Computed values

AuRhNb₆ [Pm3̄] by r2SCAN → calculated band gap 0.00 eV
Sb₂O₈STe [P1̄] by HSE06 → calculated band gap 4.67 eV
CdAg₂SiSe₂S₂ [C2] by r2SCAN → calculated band gap 1.10 eV
YRhGa3Ge [I4mm] by r2SCAN → calculated band gap 0.00 eV
Y2ON [R-3m] by r2SCAN → calculated band gap 0.00 eV
double perovskite TaAlCa₂O₆ by HSE06 → calculated band gap 5.88 eV
fluorite CdF₂ by DD-RSH-CAM with spin-orbit coupling → calculated band gap 8.34 eV [observed: optical gap 8.0 eV (reflection spectroscopy)]
WYN₃ [C2/c] by G0W0 with spin-orbit coupling → calculated band gap 3.47 eV
HgMgTe₂ [I4̄2d] by DD-r2SCANH with spin-orbit coupling → calculated band gap 1.57 eV
BeCdS₂ [I4̄2d] by DD-RSH-CAM with spin-orbit coupling → calculated band gap 4.06 eV
GdPd2Si [Pnma] by r2SCAN → calculated band gap 0.00 eV
BaSiTeO₆ [P312] by DD-r2SCANH with spin-orbit coupling → calculated band gap 7.19 eV